Benchmark for C6H8Cl2CuN4 (P-1)

Volume: calculated: r²SCAN+rVV10 10.35 Å³/atom | expt.: 10.61 Å³/atom (100 K, diffraction)